Calculated properties

r2SCAN gives a sheet of PtCdSb3 (space group I4mm) (1 layer) (remark: doubtful) a vacuum work function of 4.49 eV.
r2SCAN+SOC predicts that the (110) face of ThS (thorium monosulfide) (space group Fm-3m, cubic) (4.0 Å film) has a vacuum work function of 3.06 eV. Experiment gives ThS (Fm-3m) a work function of 3.4 eV (Richardson value, A = 100 A/cm2K2, thermionic emission).
r2SCAN predicts that a CoGe3Pd2Ti3(110) slab (space group Amm2, orthorhombic) (3.5 Å film) has a vacuum work function of 4.24 eV.
r2SCAN predicts that a CoTa2(101) slab (space group I4/mcm, tetragonal) (5.8 Å film) has a vacuum work function of 4.24 eV.
LDA predicts that a GeSiTi(010) slab (space group Fdd2, orthorhombic) (10.7 Å film) has a vacuum work function of 4.12 eV.
PBEsol predicts that a trigonal tellurium(0001) slab (space group P3_121, trigonal) (8.0 Å film) has a vacuum work function of 4.96 eV. When Te (hexagonal, P3121) is measured, the work function is 4.95 eV.
PW91 gives a NiAs-type vanadium phosphide(10-10) slab (10.7 Å film) a vacuum work function of 4.58 eV.
revPBE predicts that a Co2IrNi(110) slab (space group Pmmm, orthorhombic) (6.3 Å film) (remark: not the ground state) has a vacuum work function of 5.00 eV.
r2SCAN gives a FeB-type titanium monosilicide(001) slab (14.9 Å film) a vacuum work function of 4.11 eV.
LDA gives a NiRuSi4(100) slab (space group C2/m, monoclinic) (6.3 Å film) a vacuum work function of 5.13 eV.
RPBE gives a HfO6Ta2(10-10) slab (space group P-3m1, trigonal) (12.6 Å film) a vacuum work function of 2.89 eV.
PBE gives the (111) surface of L12 Fe3Pt (space group Pm-3m) (4.3 Å film) a vacuum work function of 4.76 eV.
PBEsol gives a CrFeSeTe(11-20) slab (space group P3m1, trigonal) (5.8 Å film) a vacuum work function of 4.79 eV.
r2SCAN predicts that the (100) surface of Hf3Ge2 (space group P4/mbm) (10.6 Å film) has a vacuum work function of 3.89 eV.
optB86b-vdW predicts that a NiPtRu2(110) slab (space group Pmmm, orthorhombic) (8.7 Å film) has a vacuum work function of 5.48 eV.
LDA gives an α-tantalum hemicarbide(11-20) slab (7.7 Å film) a vacuum work function of 3.90 eV.
rSCAN gives a fcc titanium(001) slab (12.3 Å film) a vacuum work function of 4.17 eV. As measured, Ti (P63/mmc) has a work function of 4.3 eV (approximate value).
PBE predicts that a MoSi6W2(100) slab (space group Fmmm, orthorhombic) (6.8 Å film) has a vacuum work function of 4.29 eV.
PBEsol predicts that a C3Nb2Ta2(11-20) slab (space group R3m, rhombohedral) (7.8 Å film) has a vacuum work function of 3.90 eV.
PBE+D3(BJ) predicts that a two-dimensional structure of CSeW (space group Pmn2_1, orthorhombic) (1 layer) has a vacuum work function of 4.38 eV.
r2SCAN gives a CuFeOSe(11-20) slab (space group P3m1, trigonal) (7.0 Å film) (remark: not the ground state) a vacuum work function of 5.38 eV.
PBE predicts that a delta-hafnium nitride(001) slab (11.3 Å film) has a vacuum work function of 2.28 eV. Experiment gives HfN (Fm-3m) a work function of 3.7 eV.
LDA gives the (100) face of MoAs2 (molybdenum diarsenide) (space group I4/mmm, tetragonal) (8.4 Å film) a vacuum work function of 4.67 eV.
r2SCAN gives the (11-20) surface of Li2F (space group P-3m1) (5.8 Å film) a vacuum work function of 2.54 eV.
r2SCAN predicts that the (110) face of MoB (molybdenum monoboride) (space group I4_1/amd, tetragonal) (6.6 Å film) has a vacuum work function of 4.65 eV.
PBE+D3(BJ) gives a sheet of 1T-TaS2 (space group P-3m1) (1 layer) a vacuum work function of 5.05 eV. As measured, TaS2 (P-3m1) has a work function of 5.2 eV.
PBE predicts that the (11-20) surface of CdSnPBi (space group R3m) (6.7 Å film) (remark: doubtful) has a vacuum work function of 4.71 eV.
PBE predicts that the (11-20) surface of layered LiMoO2 (space group R-3m) (8.3 Å film) has a vacuum work function of 3.21 eV.
PBE gives a MnP-type molybdenum monoarsenide(100) slab (9.1 Å film) a vacuum work function of 4.73 eV.
PBE predicts that the (11-20) surface of delta-WN (space group P-6m2) (10.0 Å film) has a vacuum work function of 4.46 eV. Experiment gives WN (phase not stated) a work function of 5 eV.
BLYP gives a bcc tantalum(110) slab (7.0 Å film) a vacuum work function of 4.35 eV. Measurements on it find a work function of 4.8 eV (bcc, (110) face).
PBEsol gives a CoCuRu2(110) slab (space group Pmmm, orthorhombic) (8.4 Å film) (remark: doubtful) a vacuum work function of 5.15 eV.